crystal, symmetry, case, theory, remark, mean atomic volume [A^3/atom], measured
Y4V3GaO12, P-1, -, r2SCAN, -, 11.2, -
CaRuPb2O6, R3, "R3 ordering, 71% unlike pairs", r2SCAN, -, 14.0, -
Zr4N2O5, I4cm, -, MACE-MPA-0 (machine-learned potential), -, 12.3, -
Cl, C2/m, -, r2SCAN+D3(BJ), -, 28.1, "Cl (Cmce): volume 27.53 Å³/atom (22 K, diffraction)"
AuCl3, P2_1/c, -, rev-vdW-DF2, -, 26.3, volume 26.81 Å³/atom (diffraction)
BiAs3Se6, P2_1/m, -1.5% (001) biaxial strain, PBEsol, doubtful: it relaxed to a cell whose proportions differ from the given one's by over 8%, 24.3, -
ZrNbZn6, Cmmm, "chemically ordered, Cmmm", MACE-MPA-0 (machine-learned potential), -, 16.0, -
TaZr2Ru4Ge2Si2, Immm, -, PBEsol, -, 15.4, -
wurtzite-stannite Cu2HgGeS4, Pmn2_1, +0.75% (010) biaxial strain, r2SCAN, -, 20.1, unstrained Cu2HgGeS4 (I-42m): volume 19.84 Å³/atom (diffraction)
L12 Pt3Ag, -, uniaxial [111] strain of +1.5%, EAM (force field), -, 15.1, unstrained Pt3Ag (Pm-3m): volume 14.83 Å³/atom (diffraction)
NiAl3, P6_3/mmc, -, HSE06, -, 14.2, -
AlB2-type ZrB2, -, -, HSE06, -, 10.2, volume 10.18 Å³/atom (diffraction)
ordered Ti5Ta0.5Nb0.5, C2/m, +3.6% (001) biaxial strain, PBEsol, -, 17.0, -
HfTa, Pm-3m, -, HSE06, -, 20.1, -
TiPt2Se3Te3, P31m, -, r2SCAN+D3(BJ), -, 24.8, -
AgPdSn, F-43m, -, r2SCAN, -, 20.7, -